| formula | space group | case | theory | remark | V/N [Å³/atom] | experimental value |
|---|---|---|---|---|---|---|
| ZrGeSb | P4/nmm | - | DFT-HSE06 | - | 21 | - |
| chalcopyrite CuGaSe2 | I-42d | -1.6% uniaxial strain along [100] | CHGNet 0.3.0+D3(BJ) (machine-learned potential) | - | 22 | unstrained CuGaSe2 (I-42d): volume 21.76 Å³/atom (293 K, diffraction) |
| ordered In0.25Al0.75As | Amm2 | - | DFT-PBEsol | - | 24 | - |
| VWSe3Te | P3m1 | - | r²SCAN+D3(BJ)-ATM | - | 22 | - |
| MgRuCoSi | F-43m | - | AM05 | - | 12 | - |
| Au2HPS4 | P1 | +2% biaxial strain in the (001) plane | PET-OMat-S+D3(BJ) (machine-learned potential) | - | 21 | - |
| α-silver gallate | - | uniaxial [1-100] strain of -3% | BEEF-vdW | - | 13 | unstrained AgGaO2 (Pna21): volume 13.59 Å³/atom (293 K, diffraction) |
| NbPO5 | P4/nmm | - | DFT-r2SCAN | - | 12 | NbPO5 (P4/n): volume 11.97 Å³/atom (diffraction) |
| Ti2ZrVGe2 | P-4m2 | -1.5% isotropic strain within the (001) plane | SG4 | - | 16 | - |
| ordered GaSb0.25As0.75 | P-43m | - | SOGGA | - | 24 | - |
| La2RuPd | Amm2 | - | DFT-r2SCAN | - | 24 | - |
| Ta2Sn | I4/mmm | - | SOGGA | - | 19 | - |
| Mg10GdY | C2/m | - | PBEsol+U | - | 24 | - |
| Ta2Se | P4/nmm | - | DFT (LDA) | - | 18 | volume 18.67 Å³/atom (diffraction) |
| ordered NaMgSb0.5P0.5 | P4/nmm | (2,2) superlattice | DFT-PBEsol | - | 24 | - |
| YMn2O6 | P-31m | - | DFT-r2SCAN | - | 11 | - |
| CaAl2Bi2 | R-3m | - | DFT-HSE06 | - | 30 | - |
| lead monoxide | Pnma | external pressure of 1 GPa | DFT (LDA) | - | 17 | PbO (P4/nmm) at ambient pressure: volume 19.83 Å³/atom (295 K, diffraction) |
| In3BiTe2 | C2/m | - | PET-OMAD-S (machine-learned potential) | - | 29 | - |
| Cs2ZnSiTe4 | I-42m | - | DFT-HSE06 | - | 38 | - |
| TaRu2Ti | Fm-3m | - | revTPSS | - | 15 | - |
| Hf2CrN | P-3m1 | - | DFT-HSE06 | - | 16 | - |
| Ag2Al2STe3 | C2 | at 1.5 GPa | DFT-PBEsol | - | 27 | - |
| TaSi2CGe2 | Imm2 | - | PET-MAD-S 1.6 (machine-learned potential) | - | 18 | - |
| ordered LiMg0.5Zn0.5As | P-4m2 | - | SCAN | - | 18 | - |
| MgZnSe2 | P-4m2 | 2 + 2 superlattice | PET-OMAD-S (machine-learned potential) | - | 24 | - |
| PtGa2S4 | C2/m | - | BEEF-vdW | - | 22 | - |
| SrNiRuGe2 | I-4m2 | +1.5% biaxial strain in the (001) plane | MACE-MPA-0 (machine-learned potential) | - | 19 | - |
| Ag3Sb | Pmmn | +0.75% biaxial strain in the (010) plane | DFT-r2SCAN | - | 20 | unstrained Ag3Sb (Pmmn): volume 19.03 Å³/atom (diffraction) |
| Ti2NbSi2 | P4/mbm | uniaxial [110] strain of +3% | HSE12s+SOC | - | 15 | - |
| LaAgMo2O8 | I-4 | at 15 GPa | MACE-MPA-0 (machine-learned potential) | - | 13 | - |
| Sn3SeTeS | C2 | - | HISS | doubtful: the cells may differ in a second way, such as a distortion that only some of them made, so their differences needn't come from the stated change | 29 | - |